Compound, Space group, Case, Theory, Remark, Result, expt.
orthorhombic SnHfSi₂O₈, #35, -, DFT-PBEsol, -, lowest optical phonon at the zone centre (negative if imaginary) 86.50 cm⁻¹; mean electronic relative permittivity 4.202; long-wavelength refractive index (mean over directions) 2.050, -
anti-CdCl2-type yttrium hypocarbide, -, +0.8% isotropic strain within the (0001) plane, hybrid DFT (HSE06), without LO-TO splitting, highest zone-center phonon frequency 392 cm-1, -
tetragonal Ba-Au-Sn compound BaAuSn₃, #107, -, DFT (r2SCAN), -, formation energy -0.56 eV/atom, -
trigonal Ta₃MoGe₂C₂, #156, -, SOGGA, -, volume 13.6 Å³/atom, -
Ca4P2ClBr, P2/m, -, DFT-PBEsol, -, transverse speed of sound in a polycrystal 2.912 km/s; elastic Debye temperature 327.3 K, -
monoclinic Cu-Au compound Cu₅Au, #10, -, hybrid DFT (HSE06), -, density of states within about 0.4 eV of the Fermi level 0.235 states/eV per atom, -
orthorhombic GeSiO₄, #47, -, rigid-ion Morse (force field), -, volume 8.9 Å³/atom, -
rhombohedral InAl₃N₄ (indium aluminum nitride), #160, +1.2% isotropic strain within the (0001) plane, hybrid DFT (HSE06), -, calculated band gap 2.52 eV, -
K3LuBi2O8, P-3m1, -, DFT (r2SCAN), -, hole mass (harmonic mean over directions) 0.927 m_e, -
Rb2O, R-3m, -, SevenNet-l3i5 (machine-learned potential), -, volume 33.5 Å³/atom, Rb2O (Fm-3m): volume 25.52 Å³/atom (diffraction)
rhombohedral ZrSn₃S₈ (zirconium tin sulfide), #166, -, HSE06+D3(BJ), -, lowest optical phonon at the zone centre (negative if imaginary) 19.23 cm⁻¹, -
tetragonal Fe₂SiGe, #123, -, DFT-PBEsol, -, elastic constant C13 137.7 GPa; elastic constant C33 426.8 GPa; elastic constant C44 62.37 GPa; Poisson's ratio (Hill average) 0.332; longitudinal speed of sound in a polycrystal 6.597 km/s; transverse speed of sound in a polycrystal 3.309 km/s, -
tetragonal K₂Mg₂AsP, #99, "SL with (m, n) = (1, 1)", DFT (r2SCAN), -, formation energy -0.83 eV/atom, -
orthorhombic K₅H₄F, #71, -, DFT-PBEsol, -, bulk modulus 17 GPa, -
cubic V-Pt compound VPt₃, #221, -3% [001] uniaxial strain, HISS, -, "density of states within about 0.2 eV of the Fermi level 0.337 states/eV per atom; spin polarisation near the Fermi level 54.93 %; largest spin moment on one atom 1.987 μB; energy relative to the unstrained cell 11.33 meV/atom; uniaxial stress, positive in tension -7.768 GPa", "unstrained VPt3 (phase not stated): ordered moment 1 μB (for V, 1.7 K, atomically ordered)"
chalcopyrite AgAlS2, I-42d, at 1 GPa, DFT (r2SCAN), -, volume 20.9 Å³/atom, AgAlS2 (I-42d) at ambient pressure: volume 20.80 Å³/atom (diffraction)